HSE06 run on ZnSnO₃ (space group R32) finished: calculated band gap = 2.68 eV; vs measured: ZnSnO3 (phase not stated): band gap 3.5 eV (1e+20 carriers per cm³)
CHGNet 0.3.0 (machine-learned potential) run on Nd₂FeO₄ (space group I4/mmm) (remark: without LO-TO splitting) finished: highest zone-center phonon = 686 cm⁻¹
AM05 run on SnO2 (space group P42/nmc) finished: electron effective mass = 0.16 electron masses; vs measured: SnO2 (P42/mnm): electron mass 0.3 m_e (density-of-states)
LDA run on AlGa₂N₃ (space group P3m1) finished: density = 5.328 g/cm³, mean distance to the nearest neighbour = 1.904 Å, lattice constant a = 3.129 Å, lattice constant c = 7.661 Å, mean distance from the Al site to its 4 nearest neighbours = 1.895 Å
PBEsol run on La₃Ti₂N₃O₄ (space group I-4m2), (001)-plane biaxial strain: -4.5%, cell clamped out of plane finished: electron effective mass = 0.35 electron masses
WC run on PbCd₂SSe₂ (space group P-3m1) finished: lowest optical phonon at the zone centre (negative if imaginary) = 62.49 cm⁻¹
EAM (force field) run on Ti2CoCu (space group P4mm) finished: shear modulus (Hill average) = 33.74 GPa, Young's modulus (Hill average) = 92.47 GPa, elastic constant C11 = 125.4 GPa, elastic constant C12 = 115.0 GPa, elastic constant C13 = 112.5 GPa, elastic constant C33 = 138.3 GPa
LDA run on GaAl2P3 (space group P3m1), -1.5% biaxial strain in the (11-20) plane, other dimensions held finished: calculated band gap = 1.32 eV
PBE run on Nb₂Co₃Ga (space group P6₃/mmc) finished: lattice constant a = 4.912 Å, lattice constant c = 7.677 Å
PET-MAD-S 1.6 (machine-learned potential) run on CaCuP (space group P6₃/mmc) finished: volume = 18.3 Å³ per atom
SCAN run on Ge5Si (space group P-3m1), -2% biaxial strain in the (0001) plane finished: volume = 21.5 Å³ per atom
LDA run on HfZrSe2Te2, sheet, +3.6% biaxial strain in its plane finished: density of states within about 0.2 eV of the Fermi level = 0.137 states/eV per atom, energy relative to the unstrained cell = 20.26 meV/atom, mean in-plane stress, positive in tension = 2.170 N/m
EAM (force field) run on Co₂Al₅ (space group P6₃/mmc) (remark: doubtful: it relaxed to a cell whose proportions differ from the given one's by over 8%) finished: volume = 15.7 Å³ per atom; vs measured: volume 13.67 Å³/atom (diffraction)
PBE run on Ni2Ag3Cu2Ga (space group Pmmm), at 9 GPa finished: lattice constant a = 3.754 Å, lattice constant b = 3.960 Å, lattice constant c = 7.174 Å, density = 9.931 g/cm³, mean distance to the nearest neighbour = 2.574 Å, shortest distance from Cu to its first shell of neighbours = 2.581 Å
PBEsol run on SrNb₂O₆ (space group P4/mmm), ε_biax = +1.5% in the (001) plane (remark: doubtful) finished: hole mass (harmonic mean over directions) = 1.456 m_e
PBE+U run on HfTiO2S2 (space group Cmmm), at 12 GPa finished: volume = 14.7 Å³ per atom
PW91 run on MgHgH₃F (space group Amm2), at 4 GPa finished: volume = 11.3 Å³ per atom
PBE run on TiMo (space group Pm-3m) finished: bulk modulus = 178 GPa
r²SCAN run on MnCo₃ (space group R-3m) finished: calculated band gap = 0.00 eV
PBE run on pyrochlore Lu₂Hf₂O₇ (space group Fd-3m) finished: lowest optical phonon at the zone centre (negative if imaginary) = -38.72 cm⁻¹
SCAN run on Sn₅C₃ (space group Pm), at 3 GPa finished: density of states within about 0.2 eV of the Fermi level = 0.319 states/eV per atom
optB88-vdW run on ordered PdGe₀.₂₅Si₀.₇₅ (space group P2₁) finished: volume = 15.8 Å³ per atom
PBEsol run on Fe₂PtPdNi₄ (space group Pmmm), ε_biax = +1% in the (001) plane finished: density of states within about 0.2 eV of the Fermi level = 0.815 states/eV per atom, spin polarisation near the Fermi level = -62.38 %, largest spin moment on one atom = 2.992 μB, energy relative to the unstrained cell = 2.018 meV/atom, mean in-plane stress, positive in tension = 2.727 GPa
LDA run on ordered Sn₀.₅Ge₀.₅O₂ (space group P-3m1), ε_biax = -1% in the (0001) plane finished: energy relative to the unstrained cell = 3.224 meV/atom, mean in-plane stress, positive in tension = -4.274 GPa
PBEsol run on Re3As2S3 (space group P-62m) finished: density of states within about 0.2 eV of the Fermi level = 0.596 states/eV per atom
GFN1-xTB (tight binding) run on TiS₃ (space group P2₁/m) (remark: doubtful) finished: volume = 16.2 Å³ per atom; vs measured: volume 18.12 Å³/atom (293 K, diffraction)
PBE run on Gd₂BiO₂ (space group I4/mmm) finished: density of states within about 0.2 eV of the Fermi level = 0.140 states/eV per atom, spin polarisation near the Fermi level = -10.50 %, largest spin moment on one atom = 6.875 μB
PBE run on ScAuGa (space group P6₃mc), ε_biax = -1.6% in the (0001) plane finished: strain normal to the (0001) plane = 1.930 %
PBE run on Ta₃NbC₃Si (space group Immm) finished: volume = 12.7 Å³ per atom
PBEsol run on ZrVMoSi₆ (space group P2) finished: density of states within about 0.2 eV of the Fermi level = 0.367 states/eV per atom
PBE run on ordered In₀.₂₅Ga₀.₂₅Al₀.₅N (space group P3m1), ε_biax = +1% in the (0001) plane finished: calculated smallest direct gap = 1.231 eV
r²SCAN run on Sn2Si3Ge5 (space group I-4m2) finished: volume = 24.0 Å³ per atom